When WMo3Se2Te6 (P3m1) is calculated with hybrid DFT (HSE06), the theoretical widest gap near the Fermi level is 0.561 eV and the theoretical gap between filled and empty levels is 0.561 eV.
When a neutral Bi-on-S antisite in demicheleite-(I) (BiSI) (Pnma) (24-atom cell) is calculated with DFT (LDA), the theoretical widest gap near the Fermi level is 0.770 eV and the theoretical gap between filled and empty levels is 0.000 eV. Measurements on undoped BiSI (Pnma) find a band gap of 1.63 eV (band-edge photoluminescence peak at room temperature).
When a neutral tellurium antisite on the selenium site (TeSe) (6-fold site) in a sheet of Sb4SSe2Te3 (20-atom cell) is calculated with HSE06@PBE, the theoretical widest gap near the Fermi level is 1.042 eV and the theoretical gap between filled and empty levels is 1.042 eV.
We ran hybrid DFT (HSE06) on rock-salt PbSe (Fm-3m) and found that its theoretical widest gap near the Fermi level is 0.801 eV and its theoretical gap between filled and empty levels is 0.801 eV. In experiments on it, the band gap is 0.27 eV (powder, diffuse reflectance).
We ran DFT (LDA) on a neutral Ga vacancy (site 6 of 6) in Ga6P5As (P3m1) (36-atom cell) and found that its theoretical widest gap near the Fermi level is 0.547 eV and its theoretical gap between filled and empty levels is 0.000 eV.
We ran PBE+D4 on silver on the zinc site (AgZn) (site 3 of 3) in Zn2MgO3 (Pmm2) (6.25% Ag) and found that its theoretical widest gap near the Fermi level is 1.071 eV and its theoretical gap between filled and empty levels is 0.000 eV. In experiments on Zn2MgO3 (alloy, P63mc), the band gap is 3.99 eV (film, optical transmission).
We ran HSE06@PBE on Rb4GeS4 (P-43m) and found that its theoretical widest gap near the Fermi level is 3.373 eV and its theoretical gap between filled and empty levels is 3.373 eV.
When a neutral selenium antisite on the tellurium site (SeTe) (site 1 of 3) in Ge2SeTe (Cm) (36-atom cell) is calculated with rSCAN, the theoretical widest gap near the Fermi level is 0.421 eV and the theoretical gap between filled and empty levels is 0.421 eV.
We ran DFT-PBEsol on GeSi2N4 (Cc) and found that its theoretical widest gap near the Fermi level is 3.223 eV and its theoretical gap between filled and empty levels is 3.223 eV.
When a neutral vacancy on the oxygen sublattice (VO) in ZnBeO2 (I-42d) (32-atom cell) is calculated with HSE06@PBE, the theoretical widest gap near the Fermi level is 2.741 eV and the theoretical gap between filled and empty levels is 2.741 eV.
When a freestanding sheet of WSTe is calculated with HSE06@PBE, the theoretical widest gap near the Fermi level is 1.759 eV and the theoretical gap between filled and empty levels is 1.759 eV.
When Ga substituting for Al (site 6 of 7) in Al7As4Sb3 (R3m) (1 in 21) is calculated with HSE06@PBE, the theoretical widest gap near the Fermi level is 1.056 eV and the theoretical gap between filled and empty levels is 1.056 eV. Experiment gives Al7As4Sb3 (alloy, F-43m) a band gap of 1.64 eV (film, photocurrent spectrum).
When copper on the zinc site (CuZn) (site 1 of 2) in Zn2MgS3 (R3m) (1 in 8) is calculated with DFT-PBEsol, the theoretical widest gap near the Fermi level is 1.976 eV and the theoretical gap between filled and empty levels is 0.000 eV.
When carbon on the nitrogen site (CN) (site 1 of 2) in boron nitride (BN) (P-6m2) (1 in 18) is calculated with HSE06@PBE, the theoretical widest gap near the Fermi level is 3.212 eV, the theoretical gap between filled and empty levels is 1.593 eV, the net spin moment of the cell is 1 μB and the largest spin moment on one atom is 0.177 μB. When undoped BN (P-6m2) is measured, the optical gap is 6.04 eV (deep-UV cryogenic micro-photoluminescence of the exciton).
When Y2GaInN4 (P-42m) is calculated with DFT-PBE, the theoretical widest gap near the Fermi level is 0.447 eV and the theoretical gap between filled and empty levels is 0.447 eV.
When titanium on the niobium site (TiNb) in barium magnesium niobate (Ba3MgNb2O9) (P-3m1) (16.7% Ti) is calculated with vdW-DF-cx, the theoretical widest gap near the Fermi level is 2.757 eV and the theoretical gap between filled and empty levels is 0.000 eV.